DFT results

Task: estimate the mBEEF result for Cd5 Pt1 (Cmmm).
Answer: volume per atom 19 Å³ per atom

Q: What does LDA+U give for As1 Lu2 O8 V1 (I4̄m2)?
A: The bulk modulus B_0 is 162 GPa.

Q: What does vdW-DF-C09 give for Pb4 S1 Se2 Te1 (R3m) (+3% (112̄0) biaxial strain, out-of-plane dimension fixed)?
A: The theoretical smallest direct gap is 0.713 eV.

Task: estimate the DFT (PBEsol) result for As1 Pt1 Zn1 (F4̄3m) (remark: without LO-TO splitting).
Answer: ω_max(Γ) 163 1/cm

Task: estimate the DFT (PBEsol) result for Hg1 S1 Se2 Te1 Zn3 (Pm).
Answer: polycrystalline shear wave velocity 1.933 km s⁻¹ and θ_D^el 222.5 K

Q: What does DFT (PBEsol) give for Mg1 Mn3 S1 Te3 (C2)?
A: The θ_D^el is 171.0 K.

Measurements on unstrained In1 S1 (orthorhombic, Pnnm) find a smallest direct gap of 2.58 eV (single crystal, 10 K, optical absorption).
Q: What does MGGAC give for In1 S1 (P6̄m2) (lattice parameters set to InSe values)?
A: The theoretical smallest direct gap is 1.504 eV.

Q: What does AM05 give for C1 Si2 (I4̄m2)?
A: The D(E) averaged from about 0.2 eV below to about 0.2 eV above E_F is 0.172 states/eV per atom.

Q: What does PET-OMat-S (machine-learned potential) give for Ag1 In1 Se4 Si1 (I4̄)?
A: The C44 is 21.58 GPa, the Poisson's ratio from the Hill-averaged bulk and shear moduli is 0.249, the polycrystalline P-wave velocity is 3.119 km s⁻¹, the polycrystalline shear wave velocity is 1.804 km s⁻¹ and the θ_D^el is 199.0 K.

Task: estimate the DFT (PBEsol) result for Ca3S2Te (P-3m1).
Answer: E_form -2.0 eV atom⁻¹

Task: estimate the vdW-DF-C09 result for Bi1 Sb2 Sc1 Se2 Te4 (Pm) (under biaxial strain of +1% in the (010) plane).
Answer: volume per atom 30 Å³ per atom

Task: estimate the DFT (PBEsol) result for Na8 S3 Se1 (Pm3̄m).
Answer: bulk modulus B_0 29 GPa